crystal	symmetry	system	functional	remark	result	measured
NbWS3Se	P3m1, no. 156	substitutional As on the S site (site 2 of 3), site fraction 1/12	PBE+D3(BJ)	-	substitution energy 2.1 eV	-
HfZrO4	P-4m2	neutral Zr vacancy, 24-atom cell, from the pure elements	DFT (LDA)	doubtful: it includes the strain energy of another functional's geometry	defect formation energy 17.6 eV	-
gamma-CuTi-type TiAg(1 0 0) surface	-	t_film = 10.2 Å	DFT-PBE	-	work function 3.6 eV	-
WMo2ReS8	-	two-dimensional crystal	DFT-PBE	-	lattice constant a 3.236 Å; lattice constant b 11.06 Å; height between the outermost atoms 3.116 Å	-
BaZnAsF(1 0 0) surface	P4/nmm, no. 129	t_film = 6.3 Å	DFT-PBEsol	-	mean distance to the nearest neighbour 2.488 Å; distance between the film's outermost nuclei 4.533 Å; shortest distance between two atoms 2.410 Å	-
TaS2	-	two-dimensional crystal, in-plane strain εxx = εyy = +1%	WC	doubtful	density of states within about 0.4 eV of the Fermi level 0.625 states/eV per atom	-
ZrSiO4	C2, no. 5	-	DFT-HSE06	-	calculated widest gap near the Fermi level 5.590 eV; calculated gap between filled and empty levels 5.590 eV	ZrSiO4 (phase not stated): band gap 6.5 eV (approximate)
L10 NiFe	P4/mmm	-	PET-OMat-S (machine-learned potential)	-	volume 11 Å³ per atom	volume 11.49 Å³/atom (diffraction)
Zn6P3I2Cl	-	two-dimensional crystal	HSE06@PBE	-	calculated band gap 1.8 eV	-
Mn3Sn	P63/mmc, no. 194	-	DFT-PBE	doubtful	density of states within about 0.2 eV of the Fermi level 0.852 states/eV per atom; spin polarisation near the Fermi level 2.67 %	-
Au8Pd4InBi3	I4/mmm, no. 139	-	PET-MAD-S 1.6 (machine-learned potential)	-	shear modulus (Hill average) 9.95 GPa; Young's modulus (Hill average) 29.02 GPa; highest zone-centre vibration of the computed cell 135.4 cm⁻¹; energy of mixing from Au2PdIn and Au2PdBi in the P4/mmm structure 6.358 meV/atom	-
Ba3Pb2Ge7	C2/m, no. 12	-	PET-OMAD-S (machine-learned potential)	-	bulk modulus 38 GPa	-
LiP5	Pna21	Ge substituting for P (site 5 of 5), 1 in 20	DFT-PBEsol	-	net spin moment of the cell 0.901 μB; largest spin moment on one atom 0.227 μB	-
TiCuSb	P63/mmc, no. 194	substitutional Zr on the Ti site, site fraction 1/12	DFT-PBE	-	lattice constant a 4.530 Å; lattice constant c 5.825 Å; mean distance from the doped site to its 14 nearest neighbours 3.016 Å; change in volume per atom 0.990 %	-
CuIn2O4	Fd-3m	-	DFT-PBE	-	density of states within about 0.4 eV of the Fermi level 0.493 states/eV per atom; spin polarisation near the Fermi level -76.28 %; largest spin moment on one atom 0.593 μB	-
TaV2NbO10	Amm2, no. 38	-	PET-OMat-S (machine-learned potential)	doubtful: the cell and its end members may not have kept one structure	energy of mixing from Ta3NbO10 and V3NbO10 in the Amm2 structure 8.391 meV/atom	-
FeB-type TiSi	-	substitutional Sb on the Si site, doped with 25% antimony	AM05	-	density of states within about 0.4 eV of the Fermi level 0.525 states/eV per atom	-
rock-salt CaSe(1 1 0) surface	-	t_film = 8.4 Å	DFT (LDA)	-	electron affinity 2.8 eV	CaSe (Fm-3m): electron affinity 2.32 eV (temperature dependence of conductivity and thermionic emission)
Ga5AlN6	P31m	(10-10) surface, 4.8 Å film	vdW-DF-C09	-	electron affinity 4.2 eV	-
TeSe(1 0 0) surface	C2, no. 5	t_film = 22.3 Å	DFT-PBE	-	electron affinity 4.6 eV	-
YAu4In	F-43m	-	DFT (LDA)	-	density of states within about 0.4 eV of the Fermi level 0.245 states/eV per atom	-
TaWS4	Cm, no. 8	two-dimensional crystal, 1-layer slab	PET-OMat-S (machine-learned potential)	doubtful: it includes the strain energy of another functional's geometry	energy of formation -0.9 eV per atom	-
elpasolite (K2NaAlF6)	-	substitutional Ag on the Na site, site fraction 1/4	DFT-PBE	-	substitution energy 4.1 eV	-
CuAl7	Pmmm	neutral Al vacancy (site 1 of 4), 32-atom cell, Al-rich	PET-MAD-S 1.6 (machine-learned potential)	-	defect formation energy 0.7 eV	-
InAlO3	R3c, no. 161	neutral Al-site vacancy, 40-atom supercell	DFT (LDA)	-	net spin moment of the cell 2.999 μB; largest spin moment on one atom 0.342 μB	-
Mg6LuSc	P-6m2	neutral Mg vacancy (site 2 of 2), 24-atom cell, from the pure elements	SevenNet-l3i5 (machine-learned potential)	-	defect formation energy 1.1 eV	-
AuInSn	R-3m, no. 166	-	SevenNet-l3i5 (machine-learned potential)	without LO-TO splitting	top optical phonon 100 cm⁻¹	-
InPS4	I-4	neutral In vacancy, 30-atom cell	DFT-r2SCAN	-	calculated widest gap near the Fermi level 0.996 eV; calculated gap between filled and empty levels 0.422 eV	undoped InPS4 (I-4): band gap 3.44 eV
BaSr2Ti2SnO9	P3m1, no. 156	-	DFT-HSE06	-	calculated band gap 4.0 eV	-
Si4GeC3	P-43m, no. 215	neutral C antisite on the Ge site, 32-atom supercell	BLYP	-	density of states within about 0.4 eV of the Fermi level 0.060 states/eV per atom	-
Sr2ZrRuO6	P4/mmm, no. 123	-	DFT-PBEsol	-	lattice constant a 5.681 Å; lattice constant c 4.005 Å; density 5.955 g/cm³; mean distance to the nearest neighbour 2.150 Å; mean distance from Sr to its 12 nearest neighbours 2.838 Å	-
TiTaC	Imma, no. 74	neutral native Ta interstitial, 24-atom supercell	DFT (LDA)	-	density of states within about 0.4 eV of the Fermi level 0.568 states/eV per atom	-